Simulation summary

Compound, Space group, Case, Method, Calculated electronic band gap [eV], lab value
Al₆As₅BP₂, "Imm2, no. 44", "+1% (001) biaxial strain, out-of-plane dimension fixed", HSE06 hybrid DFT, 1.45, -
C₂Cl₄N₃P, "Cmcm, no. 63", "biaxial ε_∥ = +1.5%, (010) plane", HSE06+D3, 4.96, -
Ag₃Au₄Pd, "I4/mmm, no. 139", "biaxial ε_∥ = +2.4%, (001) plane", HSE06 hybrid DFT, 0.00, -
NaAlSiTe4, I-4, -, rSCAN, 1.94, -
C₂₀H₁₀N₂, "P1̄, no. 2", -, rVV10, 0.88, -
C₄H₅ClN₂O₄, "P2₁/c, no. 14", P = 4.5 GPa, revPBE0, 5.62, -
BaAuP, P-6m2, -, DFT (PBEsol), 0.00, -
SnMgSe2, Pmmn, -, DSH, 1.30, -
Ca₆Si₅SnSr₆, "P6̄, no. 174", "biaxial ε_∥ = -1.5%, (0001) plane", DFT (PBEsol), 0.00, -
BaFeLaO₆Ta, "I4̄, no. 82", -, WC, 0.00, -
Br₂S₂Ti, "C2/m, no. 12", -, CAM-B3LYP, 4.98, -
Al₄MnNi₂, "R3̄m, no. 166", -, r2SCAN+rVV10, 0.00, -
LaSc2ZnN, P4/mmm, -, DFT (PBEsol), 0.00, -
Hf3TiAu6, Amm2, -, PBEsol+DMFT, 0.00, -
MgCdCo2O4, Cmmm, -, DFT-LDA, 0.00, -
1T-PdSe2, P-3m1, started as octahedral (1T), r2SCAN meta-GGA, 0.00, "PdSe2 (layered pentagonal, Pbca): band gap = 0.5 eV (optical transmission and reflection)"